With DFT-PBEsol, we obtain for Pb3S4Sn (R-3m, rhombohedral) (P = 6 GPa) (remark: without LO-TO splitting) a highest-frequency Γ mode without LO–TO splitting of 257 cm-1.

Calculations on La4Mg3Ga (R-3m) with MACE-MPA-0 (machine-learned potential) (remark: without LO-TO splitting) yield a highest-frequency Γ mode without LO–TO splitting of 196 cm-1.

With DFT-HSE06, we obtain for HgSiTe (Pmn2_1, orthorhombic) (remark: without LO-TO splitting) a highest-frequency Γ mode without LO–TO splitting of 259 cm-1.

Calculations on K4CuP2S8 (P-1) with DFT-HSE06 (remark: without LO-TO splitting) yield a highest-frequency Γ mode without LO–TO splitting of 602 cm-1.

With DFT-PBEsol, we obtain for Ba2AuAs (R3m) (remark: without LO-TO splitting) a highest-frequency Γ mode without LO–TO splitting of 136 cm-1.

With DFT-PBEsol, we obtain for AgCl6GeTl (P312, trigonal) (remark: without LO-TO splitting) a highest-frequency Γ mode without LO–TO splitting of 286 cm-1.

Experimentally, unstrained ZnTe (zinc blende, F-43m) has a highest zone-centre phonon of 177 cm⁻¹ (single crystal, 300 K, off-resonance Raman). Calculations on ZnTe (P6422) (-1.2% biaxial strain in the (11-20) plane) with DFT (LDA) (remark: without LO-TO splitting) yield a highest-frequency Γ mode without LO–TO splitting of 217 cm-1.

Calculations on Co2NbRu (P4/mmm, tetragonal) with DFT-PBEsol (remark: without LO-TO splitting) yield a highest-frequency Γ mode without LO–TO splitting of 239 cm-1.